Computed values

crystal & symmetry & system & theory & remark & result & experimental value \\
\hline
wurtzite ZnO & P63mc & +1% uniaxial strain along [1-100] & r²SCAN+D3(BJ) & - & elastic strain energy 0.425 meV atom⁻¹; uniaxial normal stress (compression negative) 1.174 GPa & - \\
Mg2Cd3S4Se & No. 160 & -0.75% biaxial strain parallel to (10-10) & DSH & - & theoretical direct gap Eg,dir 2.743 eV & - \\
Sr3CaS2O2 & No. 123 & - & MACE-MPA-0 (machine-learned potential) & - & ΘD (elastic) 388.5 K & - \\
cubic boron phosphide & - & +1% uniaxial deformation along [110] & GFN1-xTB (tight binding) & - & theoretical direct gap Eg,dir 3.053 eV & BP (F-43m): smallest direct gap 4.25 eV (film, photo- and electroreflectance) \\
InAl3N3As & No. 160 & +0.75% biaxial strain parallel to (0001) & PBEsol & - & mean density of states in a window of roughly ±0.2 eV centred on EF 0.148 states/eV per atom; elastic strain energy 0.970 meV atom⁻¹; average in-plane stress (tensile positive) 1.276 GPa & - \\
potassium strontium hafnium oxide (KSrHf2O6) & No. 123 & - & PBEsol & - & V/N 14 Å³ per atom & - \\
barium gallate & No. 5 & - & r2SCAN & - & ΔEf -2.4 eV/atom & - \\
intermetallic ScAlGa & No. 139 & - & WC & - & theoretical Eg 0.0 eV & - \\
strontium calcium gold antimonide (SrCaAuSb) & No. 216 & - & HSE06 & - & theoretical Eg 0.7 eV & - \\
scandium cadmium aluminum oxide (ScCd3AlO6) & No. 160 & at 16 GPa & MACE-MPA-0 (machine-learned potential) & - & V/N 12 Å³ per atom & - \\
calcium niobium oxide (Ca3Nb2O8) & No. 166 & - & PBEsol & - & lowest zone-centre optic mode frequency (negative when imaginary) -89.62 cm-1; average electronic part of the relative permittivity 3.813; long-wavelength refractive index n∞ averaged over polarisation directions 1.953; double refraction (ne − no) 0.034 & - \\
Cu2HgGeSSe3 & No. 8 & at 2 GPa & r2SCAN & - & unit-cell edge length a 8.004 Å; lattice parameter b 8.036 Å; c-axis length 6.700 Å; volumetric mass density 6.396 g/cm^3; avg. NN distance rNN 2.341 Å; ⟨dNN⟩ (Hg site, 4-fold coordination) 2.633 Å & - \\
intermetallic TiRhAg2 & No. 139 & - & PBEsol+SOC & - & mean density of states in a window of roughly ±0.2 eV centred on EF 0.421 states/eV per atom; ⟨vF⟩ 3.999 10⁵ m/s & - \\
strontium lanthanum aluminum carbide (SrLa2AlC) & No. 123 & in the SrLa2AlO lattice & r²SCAN+D4 & - & mean density of states in a window of roughly ±0.2 eV centred on EF 0.959 states/eV per atom & - \\
NbZr2S3Te3 & No. 8 & - & HSE06+D3(BJ) & - & ΔEf -1.2 eV/atom & - \\
Zr3TiSe2Te6 & No. 10 & +2% (001) biaxial strain, out-of-plane dimension fixed & LDA & - & mean density of states in a window of roughly ±0.4 eV centred on EF 0.400 states/eV per atom & - \\
yttrium indium gallium nitride (YInGa2N4) & No. 82 & - & r2SCAN & - & V/N 14 Å³ per atom & - \\
SrCu2O2 & I41/amd & +1.6% uniaxial strain along [110], other dimensions held & r²SCAN+D4 & without LO-TO splitting & highest optical phonon frequency at Γ 606 cm-1 & - \\
Cs2NaTaTeSe3 & No. 8 & - & PBEsol & - & electron effective mass m* 0.88 mₑ & - \\
intermetallic La3CoSn & No. 221 & - & PBEsol & - & bulk modulus B 55 GPa & - \\
GaVO4 & I-4 & at 2 GPa & HSE06 & without LO-TO splitting & highest optical phonon frequency at Γ 993 cm-1 & - \\
cesium sodium zinc sulfide (CsNaZnS2) & No. 15 & - & LDA & - & theoretical Eg 2.2 eV & - \\
scandium aluminum nitride (Sc3AlN) & No. 65 & - & MACE-MPA-0 (machine-learned potential) & - & lowest zone-centre optic mode frequency (negative when imaginary) 116.1 cm-1 & - \\
intermetallic ZrPd2 & No. 70 & - & PET-OMat-S (machine-learned potential) & - & Hill shear modulus 26.37 GPa; Young's modulus (Voigt–Reuss–Hill average) 74.75 GPa; ν_VRH 0.417; longitudinal sound velocity vl (polycrystalline) 4.370 km/s; polycrystalline transverse sound velocity 1.647 km/s; ΘD (elastic) 215.1 K & - \\